{"compound": "copper chromium disulfide (CuCrS2)", "space_group": "R3m", "system": "(11-20) facet, film 3.5 angstroms in thickness", "method": "DFT (PBEsol)", "E_vac − EF [eV]": 4.82}
{"compound": "Ga3P2As", "space_group": "P3m1", "method": "PBEsol+D3", "computed Eg [eV]": 1.24}
{"compound": "bismuth (Bi)", "system": "(11-20) slab, ca. 12 Å thick", "method": "DFT (PBEsol)", "remark": "doubtful", "near-Fermi-level density of states (DOS, window half-width ≈ 0.2 eV) [states/eV per atom]": 0.125}
{"compound": "Sb2SeTe2", "space_group": "Pm", "method": "rSCAN", "remark": "doubtful: it includes the strain energy of another functional's geometry", "enthalpy of formation [eV atom⁻¹]": -0.17}
{"compound": "HfZrTiN3", "space_group": "P3m1", "system": "Bi substitutional on Ti, substitution level 1/4", "method": "r2SCAN meta-GGA", "substitution energy E_sub [eV]": 8.34}
{"compound": "2H-gallium antimonide", "method": "DFT (PBEsol)", "remark": "doubtful: the gap is so narrow that the bands may be crossed or inverted", "computed Eg [eV]": 0.08, "measured": "GaSb (P63mc): band gap = 0.84 eV (nanostructure, monochromated valence EELS onset)"}
{"compound": "aluminum sulfide (Al2S3)", "space_group": "R-3c", "method": "B3LYP", "computed largest eigenvalue gap in the neighborhood of the Fermi level [eV]": 3.866, "computed HOMO-LUMO energy gap ΔEHL [eV]": 3.866, "measured": "Al2S3 (wurtzite): band gap = 4.1 eV (298 K)"}
{"compound": "Ti4CdAlC2", "space_group": "P-6m2", "system": "Fe substitutional on Al, substitution level 1/4", "method": "DFT (PBEsol)", "near-Fermi-level density of states (DOS, window half-width ≈ 0.4 eV) [states/eV per atom]": 0.668, "spin polarisation near the Fermi level [%]": -5.73, "net magnetic moment of the simulation cell (spin only) [Bohr magnetons]": 2.656, "highest spin moment of any atom [Bohr magnetons]": 2.723}
{"compound": "rock-salt sodium fluoride", "space_group": "Fm-3m", "system": "Li substitutional on Na, substitution level 1/16", "method": "PET-OMat-S (machine-learned potential)", "substitution energy E_sub [eV]": -0.14}
{"compound": "Fe3Co", "space_group": "Cmmm", "method": "DFT (PBEsol)", "near-Fermi-level density of states (DOS, window half-width ≈ 0.2 eV) [states/eV per atom]": 0.887, "average Fermi velocity [10⁵ m/s]": 3.187, "spin polarisation near the Fermi level [%]": -5.90, "highest spin moment of any atom [Bohr magnetons]": 2.400}
{"compound": "ErYFe4", "space_group": "F-43m", "method": "DFT (PBE)", "unit-cell edge length a [Å]": 7.233}
{"compound": "In3GaSe4", "space_group": "Pm", "system": "sheet, 1 layer", "method": "PBE0@PBE", "remark": "doubtful", "ionization energy [eV]": 6.82}
{"compound": "ordered PbS0.25Se0.5Te0.25(100) surface", "space_group": "C2/m", "system": "film 14.2 angstroms in thickness", "method": "DFT (PBEsol)", "CBM depth below vacuum [eV]": 4.31}
{"compound": "GaAl2As3", "space_group": "P3m1", "system": "neutral As-on-Ga antisite defect, 24-atom cell, chemical potentials of the pure elements", "method": "MACE-MPA-0 (machine-learned potential)", "energy of formation [eV]": 1.57}
{"compound": "Ga2Al2SiO8", "space_group": "C2/m", "system": "neutral Li interstitial, 39-site supercell", "method": "DFT (PBEsol)", "max. displacement of host atoms [Å]": 0.188}
{"compound": "RuPtO4", "space_group": "Cmmm", "system": "Cl substitutional on O (next to 1 Pt and 2 Ru), substitution level 1/16", "method": "SevenNet-l3i5 (machine-learned potential)", "substitution energy E_sub [eV]": 2.50}